| Crystal | Symmetry | System | lab value | Functional | Result |
|---|---|---|---|---|---|
| orthorhombic As<sub>2</sub>BGa<sub>2</sub>P | Imm2 | +2% biaxial strain in the (001) plane | - | HSE06 hybrid DFT | length of lattice vector a 3.761 Å; lattice parameter b 11.47 Å; c-axis lattice parameter 5.290 Å; D<sub>calc</sub> 4.819 g/cm3; mean nearest-neighbor separation 2.199 Å; shortest bond length from B to its first coordination sphere 2.095 Å |
| hexagonal Cu<sub>4</sub>PtSr | P-6m2 | - | - | GGA-PBEsol | length of lattice vector a 5.196 Å; c-axis lattice parameter 4.089 Å; D<sub>calc</sub> 9.326 g/cm3; mean nearest-neighbor separation 2.601 Å |
| rhombohedral AgF<sub>2</sub>H | R-3m | +1% biaxial strain in the (0001) plane | - | GGA-PBEsol | length of lattice vector a 3.729 Å; c-axis lattice parameter 13.85 Å; D<sub>calc</sub> 4.385 g/cm3; mean nearest-neighbor separation 1.471 Å; shortest bond length from Ag to its first coordination sphere 2.447 Å; longest Ag–X distance (X = first-shell neighbor) 2.447 Å |
| tetragonal AsCu<sub>3</sub>Te<sub>4</sub> | I-42m | - | - | r2SCAN meta-GGA | length of lattice vector a 5.982 Å; c-axis lattice parameter 11.85 Å; D<sub>calc</sub> 6.079 g/cm3; mean nearest-neighbor separation 2.561 Å; shortest bond length from As to its first coordination sphere 2.696 Å; longest As–X distance (X = first-shell neighbor) 2.696 Å |
| trigonal ordered Sn<sub>0.5</sub>Ge<sub>1.5</sub>C | P3m1 | - | - | r2SCAN meta-GGA | length of lattice vector a 3.611 Å; c-axis lattice parameter 9.034 Å; D<sub>calc</sub> 5.868 g/cm3; mean nearest-neighbor separation 2.052 Å |
| Mo2ReSnS8 | Amm2 | - | - | rVV10 | length of lattice vector a 12.09 Å; lattice parameter b 6.719 Å; c-axis lattice parameter 11.73 Å; D<sub>calc</sub> 5.250 g/cm3; mean nearest-neighbor separation 2.456 Å |
| tetragonal Al<sub>3</sub>Co<sub>4</sub>Nb | I4/mmm | - | - | r2SCAN meta-GGA | length of lattice vector a 4.103 Å; c-axis lattice parameter 11.61 Å; D<sub>calc</sub> 6.964 g/cm3; mean nearest-neighbor separation 2.493 Å; shortest bond length from Nb to its first coordination sphere 2.528 Å; longest Nb–X distance (X = first-shell neighbor) 2.528 Å |
| ZrCo2P2 | P-3m1 | - | - | r2SCAN meta-GGA | length of lattice vector a 3.646 Å; c-axis lattice parameter 6.040 Å; D<sub>calc</sub> 6.473 g/cm3; mean nearest-neighbor separation 2.274 Å |
| Zr2Sn2S5Se3 | P3m1 | at 2 GPa | - | HSE06+D3 | length of lattice vector a 3.671 Å; c-axis lattice parameter 23.32 Å; D<sub>calc</sub> 4.987 g/cm3; mean nearest-neighbor separation 2.579 Å |
| Sb3AsP12 | R3m | - | - | r2SCAN+rVV10 | length of lattice vector a 7.130 Å; c-axis lattice parameter 23.47 Å; D<sub>calc</sub> 3.914 g/cm3; mean nearest-neighbor separation 2.384 Å |
| GdBi2O4Cl | P4/mmm | -1% biaxial strain in the (001) plane | unstrained GdBi2O4Cl (P4/mmm): a = 3.876, c = 8.922 Å (powder, diffraction) | GGA-PBEsol | length of lattice vector a 3.829 Å; c-axis lattice parameter 8.941 Å; D<sub>calc</sub> 8.548 g/cm3; mean nearest-neighbor separation 2.378 Å; shortest bond length from Bi to its first coordination sphere 2.219 Å; longest Bi–X distance (X = first-shell neighbor) 2.219 Å |
| triclinic Cu<sub>2</sub>GeS<sub>3</sub>TeZn | P1 | at 6 GPa | - | HSE06 hybrid DFT | length of lattice vector a 6.563 Å; lattice parameter b 6.610 Å; c-axis lattice parameter 7.566 Å; D<sub>calc</sub> 5.270 g/cm3; mean nearest-neighbor separation 2.274 Å; shortest bond length from Cu to its first coordination sphere 2.210 Å |